{"formula": "scandium chloride", "sg": "R-3, no. 148", "xc": "BLYP", "remark": "it relaxed far from the starting structure", "a-axis length [angstrom]": 6.617, "c-axis lattice parameter [angstrom]": 31.942, "measured": "a = 6.378, c = 17.79 Å (293 K, diffraction)"}
{"formula": "Ba3Dy2P4S16", "sg": "Pbcn", "xc": "B3LYP", "a-axis length [angstrom]": 19.778, "b [angstrom]": 10.585, "c-axis lattice parameter [angstrom]": 12.972, "measured": "a = 19.112, b = 10.265, c = 12.602 Å (293 K, diffraction, on the paper's own axes)"}
{"formula": "rocksalt strontium selenide", "sg": "Fm-3m, no. 225", "xc": "LDA", "a-axis length [angstrom]": 6.123, "measured": "a = 6.246 Å (rock salt)"}
{"formula": "Tl2TeI6", "sg": "P21/c, no. 14", "xc": "MS2", "a-axis length [angstrom]": 7.779, "b [angstrom]": 8.589, "c-axis lattice parameter [angstrom]": 13.553, "β angle [deg]": 124.36, "measured": "a = 7.765, b = 8.174, c = 13.756 Å (X-ray powder diffraction, on the paper's own axes)"}
{"formula": "lanthanum calcium oxyborate", "sg": "Cm, no. 8", "xc": "r²SCAN+rVV10", "a-axis length [angstrom]": 8.120, "b [angstrom]": 15.989, "c-axis lattice parameter [angstrom]": 3.615, "β angle [deg]": 101.39, "measured": "a = 8.166, b = 16.076, c = 3.631 Å (295 K, powder XRD, on the paper's own axes)"}
{"formula": "α-lithium orthoborate", "xc": "r²SCAN0", "a-axis length [angstrom]": 3.218, "b [angstrom]": 9.087, "c-axis lattice parameter [angstrom]": 8.223, "β angle [deg]": 100.97}
{"formula": "AlB2-type lutetium diboride", "xc": "r²SCAN+rVV10", "a-axis length [angstrom]": 3.224, "c-axis lattice parameter [angstrom]": 3.680, "measured": "a = 3.246, c = 3.704 Å (hexagonal)"}
{"formula": "wolframite indium tantalate", "xc": "LAK", "a-axis length [angstrom]": 4.872, "b [angstrom]": 5.845, "c-axis lattice parameter [angstrom]": 5.206, "β angle [deg]": 91.33, "measured": "a = 4.826, b = 5.775, c = 5.155 Å (wolframite, powder XRD, on the paper's own axes)"}
{"formula": "Pb4B2O10S", "sg": "P21/c, no. 14", "xc": "vdW-DF2", "a-axis length [angstrom]": 7.076, "b [angstrom]": 16.468, "c-axis lattice parameter [angstrom]": 9.927, "β angle [deg]": 110.57}
{"formula": "manganese bismuth telluride", "sg": "R-3m, no. 166", "xc": "r²SCANh", "a-axis length [angstrom]": 4.336, "c-axis lattice parameter [angstrom]": 42.679, "measured": "a = 4.331, c = 40.915 Å (powder X-ray diffraction refinement)"}
{"formula": "tetragonal thallium monosulfide", "sg": "I4/mcm, no. 140", "xc": "r²SCAN+D3", "a-axis length [angstrom]": 7.784, "c-axis lattice parameter [angstrom]": 6.861, "measured": "a = 7.787, c = 6.807 Å (synthetic)"}
{"formula": "L12 trinickel silicide", "xc": "r²SCAN0", "a-axis length [angstrom]": 3.434, "measured": "a = 3.5 Å (L1_2)"}
{"formula": "lanthanum sulfide", "sg": "Pnma, no. 62", "xc": "LDA", "a-axis length [angstrom]": 7.426, "b [angstrom]": 4.092, "c-axis lattice parameter [angstrom]": 15.510, "measured": "a = 7.66, b = 4.22, c = 15.95 Å (diffraction, on the paper's own axes)"}
{"formula": "L12 CrPt3", "sg": "Pm-3m", "xc": "r²SCAN0", "a-axis length [angstrom]": 3.901, "measured": "a = 3.874 Å (quoted Cr-Cr distance along the cube edge)"}
{"formula": "cubic Laves phase Rh2La", "xc": "optB86b-vdW", "a-axis length [angstrom]": 7.634, "measured": "a = 7.646 Å (C15, X-ray diffraction)"}
{"formula": "VOCl", "sg": "Pmmn", "xc": "GGA-PBE", "a-axis length [angstrom]": 3.303, "b [angstrom]": 3.766, "c-axis lattice parameter [angstrom]": 8.982, "measured": "a = 3.78, b = 3.3, c = 7.91 Å (orthorhombic layered oxyhalide (FeOCl type), on the paper's own axes)"}
{"formula": "rutile tin dioxide", "sg": "P42/mnm, no. 136", "xc": "r²SCAN0", "a-axis length [angstrom]": 4.720, "c-axis lattice parameter [angstrom]": 3.172, "measured": "a = 4.737, c = 3.186 Å (rutile, low temperature)"}
{"formula": "defect chalcopyrite CdGa2S4", "sg": "I-4", "xc": "MS2", "a-axis length [angstrom]": 5.592, "c-axis lattice parameter [angstrom]": 10.215, "measured": "a = 5.53 Å"}
{"formula": "β-BiKSe2", "xc": "rVV10", "a-axis length [angstrom]": 4.329, "c-axis lattice parameter [angstrom]": 22.973, "measured": "a = 4.264, c = 23.029 Å (298 K, synchrotron powder diffraction)"}
{"formula": "titanium tetrabromide", "sg": "Pa-3, no. 205", "xc": "HSE06", "a-axis length [angstrom]": 12.374, "measured": "a = 11.27 Å (D1_1 (SnI4 type), diffraction)"}
{"formula": "inverse spinel iron orthotitanate", "sg": "Imma, no. 74", "xc": "vdW-DF2", "a-axis length [angstrom]": 6.008, "b [angstrom]": 6.102, "c-axis lattice parameter [angstrom]": 8.766}
{"formula": "α-As2Te3", "sg": "C2/m", "xc": "SCAN", "a-axis length [angstrom]": 14.783, "b [angstrom]": 4.028, "c-axis lattice parameter [angstrom]": 9.980, "β angle [deg]": 94.92, "measured": "a = 14.4 Å (300 K, on the paper's own axes)"}
{"formula": "V4KO10", "sg": "Cmcm, no. 63", "xc": "HSEsol", "a-axis length [angstrom]": 3.610, "b [angstrom]": 11.411, "c-axis lattice parameter [angstrom]": 18.782, "measured": "a = 3.678, b = 11.612, c = 18.633 Å (diffraction, on the paper's own axes)"}
{"formula": "zero-dimensional perovskite Cs4PbBr6", "sg": "R-3c", "xc": "revPBE+D3", "a-axis length [angstrom]": 13.881, "c-axis lattice parameter [angstrom]": 17.530, "measured": "a = 13.695, c = 17.303 Å (single crystal, single-crystal X-ray diffraction)"}